r²SCAN+DMFT at 600 K predicts that Mo2O3 (dimolybdenum trioxide) (R-3c) (double counting: following, bands: r2scan, kelvin: 600) has a share of one kind of magnetic ion in the states at the poorer edge of the gap by DMFT of 0.00 %.
r²SCAN+U gives Li10Ni7Co3O20 (C2/m) a formation energy of -1.56 eV/atom.
r2SCAN meta-GGA gives MgB4ON4 (P3m1) a density of 3.55 g/cm³, an energy above competing phases of 263 meV/atom and a cohesive energy of 6.28 eV/atom.
r2SCAN meta-GGA gives BaVC (P4/nmm) a volume of 26.4 Å³/atom.
r²SCAN+rVV10 gives InNbF8 (I4/m) a formation energy of -2.95 eV/atom.
r2SCAN meta-GGA predicts that MoO (molybdenum(II) oxide) (P-1) has a formation energy of -1.51 eV/atom.
HSE06 hybrid DFT gives Lu6CdSnO12 (P1) a computed least direct gap of 4.70 eV, a computed band gap with spin-orbit coupling of 4.59 eV, a density of 8.80 g/cm³ and an energy above competing phases of 11 meV/atom.
r²SCANh predicts that orthorhombic Li2NiO2 has a formation energy of -1.76 eV/atom.
r2SCAN meta-GGA gives Pd5Se2 (C2/c) a magnetic moment of 0.00 μB/atom.
r2SCAN meta-GGA predicts that MgSe (magnesium selenide) (P4_2/mmc) has a formation energy of -1.23 eV/atom. When MgSe (phase not stated) is measured, the formation enthalpy is -272.9 kJ/mol.
r²SCAN+U gives CoZrRuO6 (P2_1) a density of 6.23 g/cm³ and an energy above competing phases of 49 meV/atom.
r²SCAN+rVV10 predicts that LaSnTaO6 (Pna2_1) has a magnetic moment of 0.00 μB/atom.
r2SCAN meta-GGA gives LaAu2InO4 (P2/c) a formation energy of -1.64 eV/atom.
r2SCAN meta-GGA predicts that NaAgSiF6 (Pnma) has a volume of 12.4 Å³/atom.
r2SCAN meta-GGA predicts that Pd3AgH4 (Fm-3m) has a magnetic moment of 0.00 μB/atom.
r²SCAN+rVV10 predicts that MgZrAs2Se6 (R3) has a formation energy of -0.72 eV/atom.
r²SCAN+U gives AgMoO(PO4) (C2/c) a shear modulus of 45 GPa and a Young's modulus of 120 GPa.
DFT (PBEsol) predicts that Ti4CoC4 (P4/nmm) (remark: the magnetic order is undecided) has a magnetic moment of 0.16 μB/atom.
r2SCAN meta-GGA gives CsFeMoO5 (P2_1) a shear modulus of 6 GPa and a Young's modulus of 17 GPa.
r²SCANh predicts that AgZn2InS4 (P-3m1) has a volume of 20.7 Å³/atom.
r2SCAN meta-GGA gives a Cr3NiSi4(01-12) slab (R3) a surface energy of 1.75 J/m2.
r2SCAN meta-GGA gives SrLaCrRuO6 (P2/c) a largest atomic moment of 2.27 μB, a magnetisation of 0.00 T and a lead of parallel spins over the best other order of -94 meV per magnetic atom.
HSE06 hybrid DFT predicts that Na8MgIn6TiS16 (R-3m) has a computed band gap of 1.10 eV.
r2SCAN meta-GGA predicts that Cr4Si (R-3m) has a magnetic moment of 0.00 μB/atom.
r²SCAN+rVV10 gives PdP (Pnma) (non-spin-polarized) a computed band gap of 0.00 eV.
PBEsol+DMFT at 600 K with J = 0.7 eV and a fixed double counting, paramagnetic predicts that FeCo2Pd2Pt (Amm2) (j: 0.7, double counting: fixed, bands: pbesol, kelvin: 600) has a paramagnet's gap by DMFT of 0.0 eV, a paramagnet's largest lasting local moment along one axis by DMFT of 2.72 μB and a largest instantaneous local moment along one axis by DMFT of 2.90 μB.
r2SCAN meta-GGA predicts that KCuHfS3 (Cmcm) has a computed band gap of 0.98 eV. Experiment gives it a band gap of 1.7 eV (powder, diffuse reflectance).
r²SCAN+U+rVV10 predicts that Cr2SnO5 (C2/c) has a density of 5.99 g/cm³ and an energy above competing phases of 14 meV/atom.
r²SCAN+rVV10 predicts that AuCrSnTe5 (Pm) has a largest atomic moment of 3.20 μB, a magnetisation of 0.00 T, a size of the spin polarisation at Fermi level of 0.00 % and a lead of parallel spins over the best other order of -52 meV per magnetic atom.
r²SCAN+rVV10 predicts that FeGa2S5 (P2/c) has a density of 3.93 g/cm³, an energy above competing phases of 198 meV/atom and a cohesive energy of 3.82 eV/atom.
DFT (PBEsol) gives ordered Hf0.5Ti0.5Mn2 (F-43m) a volume of 12.9 Å³/atom.
r2SCAN meta-GGA predicts that ZrTaN3 (Ibca) has a volume of 12.3 Å³/atom.